GGA-PBE run on AlBN2 [P3m1] finished: CBM effective mass = 0.50 m_e
GGA-PBEsol run on hcp Y [P6_3/mmc], under 4.5 GPa pressure finished: change in cell volume = -9.068 %
PBE+D3(BJ) run on GeSSe [Pc] finished: directional harmonic mean hole mass ⟨1/m_h*⟩⁻¹ = 0.530 m_e
rev-vdW-DF2 run on FeZnTe2 [P-4m2], (001) biaxial strain, ε = +1.2% (remark: doubtful) finished: electronic density of states near the Fermi level (within about 0.4 eV) = 0.805 states/eV per atom
GGA-PBEsol run on ordered Ge1.5Si1.5N4 [P-6], (0001) biaxial strain, ε = +1.6% finished: unit-cell edge length a = 7.959 Å, cell length c = 2.975 Å, ρ_calc = 4.214 g/cm³, mean nearest-neighbour (NN) spacing = 1.779 Å, shortest bond length from Si to its first coordination sphere = 1.754 Å, longest center-to-vertex distance in the Si coordination polyhedron = 1.763 Å
GGA-PBEsol run on ferroelectric NaNO2, (100) biaxial strain, ε = -1.2% finished: longest center-to-vertex distance in the O coordination polyhedron = 1.266 Å, (100) out-of-plane strain = 1.258 %
LAK run on Pd3Cu3Sn2 [R-3m], at 16 GPa finished: computed E_g = 0.00 eV
DFT-LDA run on Mg2ZnO3 [P-3m1], under uniaxial strain of +2% in the [0001] direction (remark: without LO-TO splitting) finished: ω_max(Γ) = 628 cm-1
DFT-LDA run on GeBiSbS4, sheet, uniaxially strained in-plane by +4%, normal to a shortest lattice vector (remark: doubtful) finished: E_vac − E_F = 6.35 eV
PET-MAD-S 1.6 (machine-learned potential) run on TiWCr2C2 [P4mm], under uniaxial strain of -0.75% in the [110] direction finished: atomic volume = 10.8 Å3/atom
GGA-PBE run on GeSi2N4 [R3m], under uniaxial strain of -1.2% in the [1-100] direction finished: avg. transverse strain ε_T = 0.216 %
PET-OMat-S (machine-learned potential) run on B2NP [P3m1] finished: bulk modulus = 214 GPa
GGA-PBEsol run on VPS4, sheet finished: magnetization M = 0.32 μB per atom
DFT-LDA run on CaSrSn2O6 [Fm-3m] (remark: doubtful: it includes the strain energy of another functional's geometry) finished: relative energy E_rel (reference: P4/mmm structure) = 1.35 meV/atom
SCAN run on PbSiSb2 [R3m] finished: atomic volume = 33.0 Å3/atom
GGA-PBEsol run on SnGe2SiO8 [C2/m], (001) biaxial strain, ε = -1% finished: atomic volume = 9.6 Å3/atom
AM05 run on BeZnS2 [P3m1] finished: directional harmonic mean hole mass ⟨1/m_h*⟩⁻¹ = 0.552 m_e
vdW-DF-cx run on LiScAlNbO6 [Pm] finished: computed E_g = 3.69 eV
GGA-PBE run on BaZrTe3 [P6_3/mmc] finished: formation energy = -1.18 eV atom⁻¹
GGA-PBE run on Ba2SnZrO6 [P4/mmm] finished: computed E_g (direct) = 1.940 eV; vs observed: BaZr0.5Sn0.5O3 (alloy, Pm-3m): band gap 4.2 eV (UV-vis diffuse reflectance at room temperature)
Stillinger-Weber (force field) run on WSSe, sheet, +3% uniaxial strain in its plane, at right angles to a shortest lattice vector, other dimensions held finished: lowest optical-branch frequency at the BZ center (negative for an imaginary mode) = 124.6 cm-1
PBE+SOC run on InTe, sheet finished: E_vac − E_VBM = 5.27 eV
GGA-PBEsol run on Cs2LiBiBr6 [Fm-3m], +1% strain along [111], no Poisson relaxation finished: mean electronic dielectric constant ε_∞ = 3.970, static refractive index n(0) averaged over directions = 1.992, linear birefringence (e-ray index minus o-ray index) = -0.002
PET-OMat-S (machine-learned potential) run on hcp Ir [P6_3/mmc] finished: modulus of rigidity (Hill average) = 121.7 GPa, Hill-averaged Young's modulus = 325.6 GPa, ΔE vs. FCC = 80.99 meV/atom, Poisson's ratio from the Hill-averaged bulk and shear moduli = 0.338, longitudinal acoustic velocity (polycrystalline average) = 4.765 km s⁻¹, aggregate shear-wave velocity V_S = 2.356 km s⁻¹; vs observed: Ir (Fm-3m): longitudinal speed of sound 5.38 km/s (298 K); Ir (cubic, Fm-3m): transverse speed of sound 3.14 km/s (0 K); Ir (fcc, Fm-3m): shear modulus 210 GPa (293 K), Young's modulus 517 GPa (293 K, static), Poisson's ratio 0.26 (298 K, annealed)
GGA-PBEsol run on YScAl2P4 [R-3m] finished: ρ_calc = 3.605 g/cm³, mean nearest-neighbour (NN) spacing = 2.575 Å, unit-cell edge length a = 3.693 Å, cell length c = 72.94 Å, average of the 6 shortest interatomic distances from the P site = 2.621 Å
HSE06@PBE run on Li2TaNbO6 [Amm2] finished: computed E_g (direct) = 5.500 eV
GGA-PBE run on PdCoO2 delafossite finished: electronic density of states near the Fermi level (within about 0.2 eV) = 0.203 states/eV per atom, mean magnitude of the group velocity on the Fermi surface = 4.264 10⁵ m/s
GGA-PBEsol run on CsCl-type FeRh finished: ρ_calc = 10.12 g/cm³, mean nearest-neighbour (NN) spacing = 2.567 Å, unit-cell edge length a = 2.964 Å, average of the 8 shortest interatomic distances from the Fe site = 2.567 Å; vs observed: a = 2.997 Å (CsCl, ferromagnetic phase, above about 350 K)
AM05 run on WO2Cl [P4/mmm], (001) biaxial strain, ε = +1.6% (remark: doubtful) finished: electronic density of states near the Fermi level (within about 0.2 eV) = 0.323 states/eV per atom
DFT-LDA run on ScBP2 [P-3m1] finished: electronic density of states near the Fermi level (within about 0.2 eV) = 0.470 states/eV per atom
MACE-MPA-0 (machine-learned potential) run on HfTaReZn [F-43m] finished: modulus of rigidity (Hill average) = 42.81 GPa, Hill-averaged Young's modulus = 118.6 GPa, c11 = 195.2 GPa, c12 = 161.8 GPa, c44 = 78.73 GPa, Poisson's ratio from the Hill-averaged bulk and shear moduli = 0.386
DFT-LDA run on OsO3 [Pm-3m] (remark: doubtful) finished: electronic density of states near the Fermi level (within about 0.2 eV) = 0.353 states/eV per atom